With revM06, we obtain for SrMgGe (No. 62) a calculated band-gap energy of 1.52 eV.

Calculations on V2Cr3 (I4/mmm) with DFT (LDA) yield a calculated band-gap energy of 0.00 eV.

Calculations on B3 magnesium telluride (uniaxial strain ∥ [110]: -2%) with DFT-HSE06 yield a calculated band-gap energy of 3.19 eV. Experiment gives unstrained MgTe (F-43m) a band gap of 3.5 eV (quoted in the Experimental column of Table 1).

Calculations on CaAl2S4 (I422) with DFT-PBEsol yield a calculated band-gap energy of 3.27 eV. Experiment gives CaAl2S4 (Fddd) a band gap of 4.83 eV (single crystal, 13 K, optical absorption).

With SCAN+rVV10, we obtain for Mg2SnGeN4 (Pmn21) (-1.5% uniaxial strain along [100]) a calculated band-gap energy of 1.89 eV.

Calculations on Ta3Si2 (P4/mbm) with DFT-HSE06 yield a calculated band-gap energy of 0.00 eV.

Calculations on Ti2MoGa (No. 123) with DFT-HSE06 yield a calculated band-gap energy of 0.00 eV.

With PBEsol+SOC, we obtain for Ni3Au3Pd2 (No. 21) a calculated band-gap energy of 0.00 eV.

Calculations on Zn2SeS (P-4m2) (1 + 1 superlattice) with DD-r2SCANH yield a calculated band-gap energy of 3.25 eV.

Calculations on NaLiMgSe2 (No. 156) (with the lattice vectors of NaLiMgS2) with DFT-HSE06 yield a calculated band-gap energy of 3.64 eV.

Calculations on TaNbMo2 (No. 12) with DFT-PBEsol yield a calculated band-gap energy of 0.00 eV.

Calculations on MgBe4CdTe6 (P3) with DFT-HSE06 yield a calculated band-gap energy of 2.87 eV.

With DFT (LDA), we obtain for B3 burnt lime a calculated band-gap energy of 3.32 eV. In experiments on CaO (rock-salt, Fm-3m), the band gap is 7.09 eV.

With optB86b-vdW, we obtain for Hf2SnPtSe8 (No. 156) (with the lattice vectors of Hf2SnPtS8) a calculated band-gap energy of 0.00 eV.

Calculations on Co2PtNi (No. 139) (-2% isotropic strain within the (100) plane) with DFT-HSE06 yield a calculated band-gap energy of 0.00 eV.

Calculations on BaTiAs2 (P63/mmc) (on the lattice of BaHfAs2) with MS-PBEl yield a calculated band-gap energy of 0.00 eV.